MnLiAs (R-3m, rhombohedral) | HSE06 | calculated energy gap 1.09 eV
CaZnTi2O6 (P42/nmc) | HSE06 | calculated energy gap 3.46 eV
PaGe (Fm-3m, cubic) | r2SCAN | mass density 10.14 g cm⁻³ | E_compound − E_competing phases 22 meV/atom | crystal binding energy relative to isolated atoms 5.65 eV per atom | D(EF) 1.41 per eV per atom
thallium triiodide (TlI3) (Pnma, orthorhombic) | r²SCAN+rVV10 | mass density 6.16 g cm⁻³ | crystal binding energy relative to isolated atoms 2.06 eV per atom
Ga2Bi4Se9 (C2/m, monoclinic) | r²SCAN+rVV10 | mass density 6.50 g cm⁻³ | E_compound − E_competing phases 38 meV/atom | crystal binding energy relative to isolated atoms 3.19 eV per atom
TcSc2Lu (Fm-3m, cubic) | r²SCAN+rVV10 | volume per atom 20.2 Å3/atom
NbAgRb2S4 (Fddd, orthorhombic) | HSE06 | calculated smallest valence-to-conduction band separation at the same k-point 3.15 eV
Ag2NaCl3 (I4/mmm, tetragonal) | r2SCAN (remark: without LO-TO splitting) | highest optical phonon frequency at Γ 189 cm⁻¹
Nb2SnCCl2 (P-3m1, trigonal) | r²SCAN+rVV10 | E_f -0.98 eV per atom
tetragonal LaOF (P4/nmm) | r2SCAN | E_f -4.16 eV per atom; vs measured: LaOF (R-3m): formation enthalpy -1211 kJ/mol, or -4.184 eV/atom (powder, 298 K, oxide melt drop solution calorimetry)
ZrAlF7 (Cmme, orthorhombic) | r2SCAN | shear modulus G 64.3 GPa | E 156 GPa
Ge2BrCl3 (Pc) | optB86b-vdW | magnetic moment 0.00 μB per atom
Ag3(SeO4)Cl (P-43m) | r2SCAN | E_f -0.53 eV per atom
Pb2MgCa (P4/mmm, tetragonal), wavelength: 532, thickness: 10 | PBEsol | b* (yellowness/blueness) 6 | metric chroma (C*) 7 | total solar absorptance of a smooth, flat surface 24 % | visible light transmission (VLT) at 10 nm film thickness 36 % | width of the spectral range with hyperbolic behavior 0.00 eV | difference in %R between polarizations (λ = 532 nm) 17 points
Al2CuRe2 (I4/mmm, tetragonal) | r²SCAN+rVV10, from the Fermi surface | ⟨ωp⟩ 3.93 eV
PSBr (Ama2) | r²SCAN+D4 | E_f -0.26 eV per atom